Computed values

wurtzite zinc sulfide
functional: r²SCAN+rVV10
single-crystal elastic constant C33: 156 GPa
single-crystal elastic constant C44: 29.0 GPa
single-crystal elastic constant C66: 33.9 GPa
measured: C33 = 140 GPa (single crystal, ultrasonic), C44 = 28.6 GPa, C66 = 32.4 GPa